Calculated properties

With DFT (PBEsol), we obtain for CdZnSeTe [P3m1] (+2.4% uniaxial strain along [11-20], other dimensions held) (remark: without LO-TO splitting) a highest zone-center phonon of 179 cm⁻¹.
Calculations on Ni2Cu3 [I4/mmm] (uniaxial [110] strain of +2%) with DFT (PBEsol) yield a volume of 10.9 Å³ per atom.
Calculations on LuGaGe [Imma] with revPBE+D3(BJ) yield a density of states within about 0.2 eV of the Fermi level of 0.399 states/eV per atom.
Calculations on CsAsBr4 [Cmmm] with DFT-LDA yield a lowest optical phonon at the zone centre (negative if imaginary) of -36.63 cm⁻¹.
With EAM (force field), we obtain for W5Mo2 [I4/mmm] (+2.4% biaxial strain in the (001) plane, other dimensions held) an energy relative to the unstrained cell of 37.87 meV/atom and a mean in-plane stress, positive in tension of 15.14 GPa.
Calculations on Mg2ZnO3 [P-3m1] with PBE+D3 yield a calculated band gap of 3.20 eV.
Calculations on NbWS4 [P-6m2] with PBE+D3(BJ) yield a lattice constant a of 3.227 Å, a lattice constant c of 12.01 Å, a density of 6.212 g/cm³, a mean distance to the nearest neighbour of 2.436 Å, a shortest distance from W to its first shell of neighbours of 2.421 Å and a longest distance from W to its first shell of neighbours of 2.421 Å.
With DFT (PBE), we obtain for Li2MgIn [Fm-3m] a density of states within about 0.2 eV of the Fermi level of 0.300 states/eV per atom and a mean Fermi velocity of 10.20 10⁵ m/s.
Calculations on SnTiI8 [P2] with MS2 (remark: doubtful: it includes the strain energy of another functional's geometry) yield a formation energy of -0.66 eV per atom.
Calculations on cubic PbHfO3 with DFT (PBEsol) yield a calculated band gap of 2.31 eV. In the lab, PbHfO3 (perovskite, Pbam) shows a band gap of 3.4 eV (optical measurement).
With DFT (PBE), we obtain for MgZnSe2 [P3m1] a formation energy of -0.97 eV per atom.
Calculations on Cd2ZnO3 [Imm2] with r²SCAN+rVV10 yield a volume of 14.5 Å³ per atom.
With DFT (PBEsol), we obtain for LuIn2AlO6 [R3] a bulk modulus of 170 GPa.
With DFT (PBE), we obtain for NbPtSe4 [P2/m] (on the lattice of VPtSe4) a density of states within about 0.2 eV of the Fermi level of 0.631 states/eV per atom.
Calculations on In2SeS [Pmn2_1] with DFT (PBE) yield a transverse speed of sound in a polycrystal of 1.646 km/s and an elastic Debye temperature of 178.4 K.
With DFT (PBEsol), we obtain for Sc2BiO4I [P4/mmm] a hole mass (harmonic mean over directions) of 1.016 m_e.